Computed values

Na2LiPSe4 [I-4], (100) surface, 7.1 Å film by HISS -> theoretical minimum direct band gap 3.364 eV
Ti2Te3 [C2/m], (100) surface, 18.0 Å film by HSE06 hybrid DFT (remark: doubtful) -> theoretical minimum direct band gap 0.428 eV
ThAsS [P4/nmm], (100) surface, 7.9 Å film by HSE06 hybrid DFT -> theoretical minimum direct band gap 1.143 eV
(1 0 0)-oriented ZnSeF surface [C2], 10.2 Å thick by r2SCAN+D3(BJ)-ATM -> theoretical minimum direct band gap 1.529 eV
CdHg2ZnS4 [P3m1], (11-20) surface, 8.1 Å film by HSEsol -> theoretical minimum direct band gap 2.191 eV
(0 0 1)-oriented alpha-cristobalite silicon dioxide surface [P4$_{1}$2$_{1}$2], 8.8 Å thick by N12-SX -> theoretical minimum direct band gap 5.621 eV; vs measured: bulk SiO2 (P42/mnm): optical gap = 8.75 eV (single crystal, 290 K, optical absorption threshold)
ordered Mg$_{0.25}$Cd$_{0.5}$Hg$_{0.25}$Te, (11$\bar{2}$0) surface slab, about 9 Å thick, with sulfur in place of the outermost tellurium by HSE06 hybrid DFT -> theoretical minimum direct band gap 1.744 eV
Sn$_{3}$AsTe$_{2}$, (110) surface slab, ca. 12 Å thick, in the ordered crystal's own setting, outermost Sn sites occupied by Hf by HSE12s -> theoretical minimum direct band gap 0.160 eV
ordered Hf$_{0.5}$Ti$_{0.5}$SSe [Pm] by r2SCAN+rVV10 -> theoretical minimum direct band gap 0.424 eV
RbGaF$_{3}$ [P$\bar{1}$] by r2SCAN meta-GGA -> theoretical minimum direct band gap 5.669 eV
(1 0 0)-oriented ordered Si$_{0.5}$Ge$_{0.5}$ surface [Pmma], 7.8 Å film with H-terminated surfaces by HSE06 hybrid DFT -> theoretical minimum direct band gap 1.687 eV
Zn$_{2}$Ge$_{3}$O$_{8}$, (100) surface slab, ca. 10 Å thick, in the ordered crystal's own setting, outermost Zn sites occupied by Mg by HSE06 hybrid DFT -> theoretical minimum direct band gap 4.529 eV
Mg2CdZn2S5 [I-4m2] by r2SCAN meta-GGA -> theoretical minimum direct band gap 2.814 eV
HPbOI [C2/m], 2D sheet, 2L by HSE06 hybrid DFT -> theoretical minimum direct band gap 3.000 eV
ordered W$_{0.5}$Mo$_{0.5}$S$_{0.5}$Te$_{1.5}$ [P2$_{1}$/m] by HSE06 hybrid DFT -> theoretical minimum direct band gap 1.377 eV, median energy of optical transitions 3.857 eV
Ca2Nb2O7 [C2/m], (110) surface, 5.5 Å film by HSE06 hybrid DFT -> theoretical minimum direct band gap 5.553 eV
KTlI2 [R-3m] by HSEsol -> theoretical minimum direct band gap 3.693 eV
(0 0 1)-oriented indium(III) phosphide surface [P4$_{2}$/mnm], 18.7 Å thick by vdW-DF3-opt2 -> theoretical minimum direct band gap 0.576 eV; vs measured: bulk InP (F-43m): band gap = 1.34 eV (298 K)
(10$\bar{1}$0)-oriented Rb$_{2}$AgCoCl$_{6}$ surface [P$\bar{3}$m1], 5.9 Å thick by r2SCAN meta-GGA -> theoretical minimum direct band gap 1.095 eV
ordered Hg$_{0.25}$Zn$_{0.75}$Te [Cm] by r2SCAN+D3(BJ) -> theoretical minimum direct band gap 1.080 eV
(1 1 0)-oriented CsLiSeO$_{4}$ surface [F$\bar{4}$3m], 14.4 Å thick by HSE06 hybrid DFT -> theoretical minimum direct band gap 5.643 eV
(11$\bar{2}$0)-oriented Pb$_{2}$SnSSe$_{2}$ surface [P$\bar{3}$m1], 8.5 Å thick by DFT-LDA -> theoretical minimum direct band gap 0.983 eV
Na$_{2}$ZnPH [P2$_{1}$/m] by HISS -> theoretical minimum direct band gap 2.819 eV
SnPtO$_{4}$ [C2/m], 2D sheet, 2L by DFT-LDA -> theoretical minimum direct band gap 2.063 eV
(0 1 0)-oriented SrSbO$_{2}$Cl surface [P2$_{1}$/m], 6.2 Å thick by HSEsol -> theoretical minimum direct band gap 4.488 eV
(1 0 0)-oriented ordered PbSe$_{0.5}$Te$_{0.5}$ surface [Pmn2$_{1}$], 4.5 Å thick by GW (G0W0@r2SCAN) -> theoretical minimum direct band gap 2.533 eV; vs measured: bulk PbSe0.5Te0.5 (alloy, Fm-3m): band gap = 0.3 eV (300 K, optical gap)
Ba2ThS6 [P42/nmc], (100) surface, 10.9 Å film by HSE06 hybrid DFT -> theoretical minimum direct band gap 2.425 eV; vs measured: bulk Ba2ThS6 (P42/nmc): band gap = 2.46 eV (optical measurement)
Ba2SnTe3 [C2/c], (001) surface, 13.6 Å film by HISS -> theoretical minimum direct band gap 2.331 eV
(0 0 1)-oriented Ba$_{5}$Sb$_{4}$ surface [Cmce], 9.0 Å thick by HSE06 hybrid DFT -> theoretical minimum direct band gap 1.559 eV
(0 0 1)-oriented RhNbO$_{4}$ surface [P2/c], 7.7 Å thick by r2SCAN+D3(BJ) -> theoretical minimum direct band gap 0.756 eV
LiScPdGe [F$\bar{4}$3m] by HSEsol -> theoretical minimum direct band gap 1.329 eV
ordered HfS$_{0.5}$Se$_{1.5}$ [P2/m] by HISS+SOC -> theoretical minimum direct band gap 1.567 eV, directional harmonic mean hole mass ⟨1/m$_{h}$*⟩⁻¹ 0.283 m_0; vs measured: HfS0.5Se1.5 (alloy, P-3m1): band gap = 1.35 eV (300 K, optical absorption edge)